DFT results

compound; symmetry; system; method; remark; result; observed
SnAl2MgO6; P-3m1; under an applied pressure of 6 GPa; SCAN+rVV10; -; "strong-absorption onset (α = 10 μm⁻¹) 5.512 eV; optical reflectance for 589 nm light 9.160 %; refractive index at 589 nm 1.858; optical extinction coefficient at a wavelength of 589 nm 0.115; refractive index at 193 nm 1.996; optical extinction coefficient at a wavelength of 193 nm 0.320"; -
GaB4N3P2; R3m; -; PBEsol; -; "strong-absorption onset (α = 10 μm⁻¹) 3.924 eV; optical reflectance for 589 nm light 23.85 %; refractive index at 589 nm 2.908; optical extinction coefficient at a wavelength of 589 nm 0.053; refractive index at 193 nm 3.468; optical extinction coefficient at a wavelength of 193 nm 1.754"; -
α-Ga2O3; R-3c; -; HSE06; -; "strong-absorption onset (α = 10 μm⁻¹) 5.608 eV; optical reflectance for 589 nm light 9.734 %; refractive index at 589 nm 1.907; optical extinction coefficient at a wavelength of 589 nm 0.000; refractive index at 193 nm 2.167; optical extinction coefficient at a wavelength of 193 nm 0.245"; Ga2O3 (R-3c): refractive index = 2.01 (film, 269 nm, at 633 nm, spectroscopic ellipsometry)
Sr2ZnPSb; Cmc21; at 4 GPa; HSE12; -; "strong-absorption onset (α = 10 μm⁻¹) 2.356 eV; optical reflectance for 589 nm light 30.66 %; refractive index at 589 nm 3.449; optical extinction coefficient at a wavelength of 589 nm 0.324; refractive index at 193 nm 1.606; optical extinction coefficient at a wavelength of 193 nm 2.143"; -
Ga5H9; I4mm; under an applied pressure of 0.5 GPa; evGW0@r2SCAN; -; "strong-absorption onset (α = 10 μm⁻¹) 5.071 eV; optical reflectance for 589 nm light 10.99 %; refractive index at 589 nm 1.992; optical extinction coefficient at a wavelength of 589 nm 0.000; refractive index at 193 nm 3.024; optical extinction coefficient at a wavelength of 193 nm 1.330"; -
4H-ZnS; P63mc; -0.5% biaxial strain in the (11-20) plane; r2SCAN; -; "strong-absorption onset (α = 10 μm⁻¹) 4.209 eV; optical reflectance for 589 nm light 18.12 %; refractive index at 589 nm 2.483; optical extinction coefficient at a wavelength of 589 nm 0.000; refractive index at 193 nm 2.982; optical extinction coefficient at a wavelength of 193 nm 1.929"; unstrained ZnS (phase not stated): refractive index = 2.4 (Ag-activated)
CoCu2I4; Fmm2; -; r2SCAN; -; "strong-absorption onset (α = 10 μm⁻¹) 1.286 eV; optical reflectance for 589 nm light 15.43 %; refractive index at 589 nm 2.106; refractive index at 193 nm 2.542; optical extinction coefficient at a wavelength of 193 nm 1.088"; -
pyrochlore Sn2Bi2O7; Fd-3m; uniaxial strain ε = -1% along [110]; M08-SO; -; "strong-absorption onset (α = 10 μm⁻¹) 7.126 eV; optical reflectance for 589 nm light 11.31 %; refractive index at 589 nm 2.014; optical extinction coefficient at a wavelength of 589 nm 0.000; refractive index at 193 nm 2.507; optical extinction coefficient at a wavelength of 193 nm 0.000"; -
SbOCl; P4/nmm; -; r2SCAN+D3(BJ); -; "strong-absorption onset (α = 10 μm⁻¹) 3.740 eV; optical reflectance for 589 nm light 20.90 %; refractive index at 589 nm 2.684; optical extinction coefficient at a wavelength of 589 nm 0.000; refractive index at 193 nm 1.861; optical extinction coefficient at a wavelength of 193 nm 2.161"; -
ScCs3F6; Fm-3m; keeping the Rb3ScF6 lattice; HSE06; -; "strong-absorption onset (α = 10 μm⁻¹) 9.717 eV; optical reflectance for 589 nm light 4.123 %; refractive index at 589 nm 1.510; optical extinction coefficient at a wavelength of 589 nm 0.000; refractive index at 193 nm 1.609; optical extinction coefficient at a wavelength of 193 nm 0.000"; -
Zr2HfSiO8; Pmmn; -; r2SCAN; -; "strong-absorption onset (α = 10 μm⁻¹) 4.553 eV; optical reflectance for 589 nm light 13.39 %; refractive index at 589 nm 2.155; optical extinction coefficient at a wavelength of 589 nm 0.000; refractive index at 193 nm 2.205; optical extinction coefficient at a wavelength of 193 nm 0.939"; -
V2MgO6; C2/m; -; r2SCAN; -; "strong-absorption onset (α = 10 μm⁻¹) 3.417 eV; refractive index at 589 nm 2.325; optical extinction coefficient at a wavelength of 589 nm 0.000; refractive index at 193 nm 1.821"; -
BiInCsH; P3m1; (0001) plane strained biaxially by -2%; r2SCAN; -; "strong-absorption onset (α = 10 μm⁻¹) 1.818 eV; optical reflectance for 589 nm light 29.15 %; refractive index at 589 nm 3.234; optical extinction coefficient at a wavelength of 589 nm 0.575; refractive index at 193 nm 0.787; optical extinction coefficient at a wavelength of 193 nm 1.651"; -
orthorhombic SiS2; -; (010) plane strained biaxially by -3%; HSE06+D3; -; "strong-absorption onset (α = 10 μm⁻¹) 5.228 eV; optical reflectance for 589 nm light 11.88 %; refractive index at 589 nm 2.052; optical extinction coefficient at a wavelength of 589 nm 0.000; refractive index at 193 nm 2.842; optical extinction coefficient at a wavelength of 193 nm 0.346"; -
InSeCl; Pmmn; keeping the ScSeCl lattice; rev-vdW-DF2; -; "strong-absorption onset (α = 10 μm⁻¹) 2.418 eV; optical reflectance for 589 nm light 28.09 %; refractive index at 589 nm 3.241; optical extinction coefficient at a wavelength of 589 nm 0.204; refractive index at 193 nm 1.934; optical extinction coefficient at a wavelength of 193 nm 1.921"; -
NbCuO3; P21/c; (001) plane strained biaxially by -2%; HSE12s; -; "strong-absorption onset (α = 10 μm⁻¹) 2.657 eV; optical reflectance for 589 nm light 24.43 %; refractive index at 589 nm 2.955; optical extinction coefficient at a wavelength of 589 nm 0.002; refractive index at 193 nm 2.685; optical extinction coefficient at a wavelength of 193 nm 0.839"; -
ordered Mg0.25Cd0.5Hg0.25S; I-42m; uniaxial strain ε = +1.6% along [100]; revTPSS; -; "strong-absorption onset (α = 10 μm⁻¹) 2.747 eV; optical reflectance for 589 nm light 20.92 %; refractive index at 589 nm 2.657; optical extinction coefficient at a wavelength of 589 nm 0.257; refractive index at 193 nm 2.164; optical extinction coefficient at a wavelength of 193 nm 1.597"; -
AlAgBaF6; P312; under an applied pressure of 3 GPa; HSE06; -; "strong-absorption onset (α = 10 μm⁻¹) 8.454 eV; optical reflectance for 589 nm light 3.367 %; refractive index at 589 nm 1.450; optical extinction coefficient at a wavelength of 589 nm 0.000; refractive index at 193 nm 1.552; optical extinction coefficient at a wavelength of 193 nm 0.013"; -
lithium niobate-type ZnGeO3; -; -; TASK; -; "strong-absorption onset (α = 10 μm⁻¹) 4.972 eV; optical reflectance for 589 nm light 9.818 %; refractive index at 589 nm 1.913; optical extinction coefficient at a wavelength of 589 nm 0.000; refractive index at 193 nm 2.131; optical extinction coefficient at a wavelength of 193 nm 0.278"; -
orthorhombic MgSiN2; Pna21; under an applied pressure of 2 GPa; PBEsol; -; "strong-absorption onset (α = 10 μm⁻¹) 5.311 eV; optical reflectance for 589 nm light 13.80 %; refractive index at 589 nm 2.182; optical extinction coefficient at a wavelength of 589 nm 0.000; refractive index at 193 nm 2.932; optical extinction coefficient at a wavelength of 193 nm 0.946"; -
Ga2MgGeO6; R-3; -; TASK; -; "strong-absorption onset (α = 10 μm⁻¹) 6.377 eV; optical reflectance for 589 nm light 7.159 %; refractive index at 589 nm 1.731; optical extinction coefficient at a wavelength of 589 nm 0.000; refractive index at 193 nm 2.023; optical extinction coefficient at a wavelength of 193 nm 0.161"; -
ordered Sn0.25Ge0.75Se0.75Te0.25; Amm2; ε_biax = +2% in the (100) plane, all other strains zero; mBJ; -; "strong-absorption onset (α = 10 μm⁻¹) 1.119 eV; optical reflectance for 589 nm light 62.16 %; refractive index at 589 nm 5.047; optical extinction coefficient at a wavelength of 589 nm 4.096; refractive index at 193 nm 1.085; optical extinction coefficient at a wavelength of 193 nm 1.971"; -
Al2LuYO6; P-3m1; -; HSE06; -; "strong-absorption onset (α = 10 μm⁻¹) 6.792 eV; optical reflectance for 589 nm light 8.815 %; refractive index at 589 nm 1.845; optical extinction coefficient at a wavelength of 589 nm 0.000; refractive index at 193 nm 2.209; optical extinction coefficient at a wavelength of 193 nm 0.072"; -
CaBeO2; I-42d; -; LDA; -; "strong-absorption onset (α = 10 μm⁻¹) 5.717 eV; optical reflectance for 589 nm light 10.83 %; refractive index at 589 nm 1.981; optical extinction coefficient at a wavelength of 589 nm 0.000; refractive index at 193 nm 2.552; optical extinction coefficient at a wavelength of 193 nm 0.651"; -
CuNaSe; Cmme; (001) plane strained biaxially by +2%; r2SCAN; doubtful: it relaxed to a cell whose proportions differ from the given one's by over 8%; "strong-absorption onset (α = 10 μm⁻¹) 3.223 eV; optical reflectance for 589 nm light 17.23 %; refractive index at 589 nm 2.419; optical extinction coefficient at a wavelength of 589 nm 0.000; refractive index at 193 nm 1.513; optical extinction coefficient at a wavelength of 193 nm 1.448"; -
BiCs4PO5; Cm; -; r2SCAN; -; "strong-absorption onset (α = 10 μm⁻¹) 2.215 eV; optical reflectance for 589 nm light 18.37 %; refractive index at 589 nm 2.490; optical extinction coefficient at a wavelength of 589 nm 0.150; refractive index at 193 nm 1.894; optical extinction coefficient at a wavelength of 193 nm 0.739"; -
TeS2; P41212; -; HSE12; -; "strong-absorption onset (α = 10 μm⁻¹) 2.249 eV; optical reflectance for 589 nm light 37.57 %; refractive index at 589 nm 4.165; optical extinction coefficient at a wavelength of 589 nm 0.095; refractive index at 193 nm 1.462; optical extinction coefficient at a wavelength of 193 nm 1.884"; -
C3H3BrO2; Cmc21; under an applied pressure of 1 GPa; OFR2; -; "strong-absorption onset (α = 10 μm⁻¹) 2.995 eV; optical reflectance for 589 nm light 12.58 %; refractive index at 589 nm 2.099; optical extinction coefficient at a wavelength of 589 nm 0.000; refractive index at 193 nm 1.359; optical extinction coefficient at a wavelength of 193 nm 0.415"; -
ZnGa2S2TeSe; P1; -; rMS-RPBEl; -; "strong-absorption onset (α = 10 μm⁻¹) 2.677 eV; optical reflectance for 589 nm light 26.14 %; refractive index at 589 nm 3.087; optical extinction coefficient at a wavelength of 589 nm 0.116; refractive index at 193 nm 2.066; optical extinction coefficient at a wavelength of 193 nm 2.161"; -
wolframite-type MoNiO4; -; -; HSE06; -; "strong-absorption onset (α = 10 μm⁻¹) 3.736 eV; optical reflectance for 589 nm light 19.90 %; refractive index at 589 nm 2.611; optical extinction coefficient at a wavelength of 589 nm 0.000; refractive index at 193 nm 2.092; optical extinction coefficient at a wavelength of 193 nm 1.471"; -
NaIF6; R-3m; -; PBEsol; -; "strong-absorption onset (α = 10 μm⁻¹) 3.767 eV; optical reflectance for 589 nm light 7.678 %; refractive index at 589 nm 1.767; optical extinction coefficient at a wavelength of 589 nm 0.000; refractive index at 193 nm 1.771; optical extinction coefficient at a wavelength of 193 nm 0.812"; -
SiC; P3m1; uniaxial strain ε = -1% along [1-100]; mBJ; -; "strong-absorption onset (α = 10 μm⁻¹) 5.570 eV; optical reflectance for 589 nm light 18.61 %; refractive index at 589 nm 2.517; optical extinction coefficient at a wavelength of 589 nm 0.000; refractive index at 193 nm 3.783; optical extinction coefficient at a wavelength of 193 nm 0.713"; unstrained SiC (moissanite, hexagonal, P63mc): refractive index = 2.66 (at 589 nm, mean index)